First-principles data

L12 ScAl3 (space group Pm-3m) / AM05 / elastic constant C33: 192 GPa / elastic constant C44: 79.6 GPa / elastic constant C66: 79.6 GPa
tetragonal AlRe₂ (space group I4/mmm) / vdW-DF-cx / formation energy: -0.24 eV per atom
pyrochlore lanthanum hafnate (space group Fd3̄m) / optB86b-vdW / calculated band gap: 4.24 eV; vs experiment: La2Hf2O7 (Fd-3m): band gap = 5.6 eV (film, photoconductivity)
Mn₅Si₃O₁₂ garnet / PBE+D3 (remark: D3 may have made this false; in its own antiferromagnetic order) / magnetic moment: 0.00 μB per atom
La2O2Te (space group I4/mmm), on the r2SCAN structure / PBEsol-1/2 / calculated band gap: 3.28 eV
B2 ScCu (space group Pm-3m) / PBE0 / lattice constant a: 3.263 Å; vs experiment: a = 3.256 Å (CsCl type, 298 K)
vulcanite CuTe (space group Pmmn) / BEEF-vdW / volume: 24.6 Å³ per atom; vs experiment: volume = 21.37 Å³/atom (diffraction)
higher manganese silicide Mn₁₅Si₂₆ / LDA / spin moment of Mn: 0.00 μB
calcite-type cobalt carbonate / vdW-DF-cx / spin moment of Co: 2.45 μB
matlockite-type barium chloride fluoride (space group P4/nmm) / B3LYP / volume: 24.5 Å³ per atom; vs experiment: volume = 23.56 Å³/atom (diffraction)
cubic CeB₆ (cerium hexaboride) (space group Pm3̄m) / BEEF-vdW / elastic constant C33: 469 GPa / elastic constant C44: 82.7 GPa / elastic constant C66: 82.7 GPa; vs experiment: C44 = 79 GPa (CsCl-type)
perovskite europium manganite / HSE06+D3 / bulk modulus: 171 GPa; vs experiment: bulk modulus = 185 GPa (orthorhombic, 298 K, Birch-Murnaghan fit, K0' free, high-pressure synchrotron XRD)
wurtzite magnesium telluride / r2SCAN+rVV10 / volume: 33.4 Å³ per atom; vs experiment: volume = 33.00 Å³/atom (diffraction)
orthorhombic Ni₁₂LaB₆ (space group Cmc2₁) / vdW-DF3-opt2 / volume: 10.2 Å³ per atom; vs experiment: volume = 10.37 Å³/atom (diffraction)
Sc5Si3 (space group P63/mcm) / SCAN / volume: 19.5 Å³ per atom
δ-YH2 (space group Fm-3m) / optB86b-vdW / formation energy: -0.78 eV per atom; vs experiment: formation enthalpy = -226 kJ/mol
scacchite (MnCl2) (space group R-3m) / r2SCAN+D3 (remark: D3 may have made this false) / lattice constant a: 3.661 Å / lattice constant c: 17.465 Å; vs experiment: a = 3.686 Å (CdCl2 type)
kagome metal Bi₅Ti₃Cs / r2SCAN / cohesive energy: 3.29 eV per atom
tetragonal cerium dicarbide (space group I4/mmm) / RPBE / magnetic moment: 0.00 μB per atom
monoclinic Al₄W (space group Cm) / AM05 / magnetic moment: 0.00 μB per atom
ferberite (iron tungstate) (space group P2/c) / r2SCAN0 / spin moment of Fe: 3.46 μB; vs experiment: ordered moment = 4.75 μB (for Fe, at 30 K, by neutron diffraction, on a powder)
γ-indium monoselenide (space group R3m) / vdW-DF2 / volume: 33.8 Å³ per atom
NaCl-type sodium bromide / PET-MAD, harmonic, on a structure that the potential relaxed and DFT didn't (remark: without LO-TO splitting) / highest zone-center phonon: 139 cm⁻¹; vs experiment: NaBr (Fm-3m): highest zone-centre phonon = 135 cm⁻¹ (film, far-infrared transmission)
orthorhombic CdCeCsSe₃ (space group Cmcm) / vdW-DF3-opt2 / volume: 32.4 Å³ per atom; vs experiment: volume = 32.91 Å³/atom (153 K, diffraction)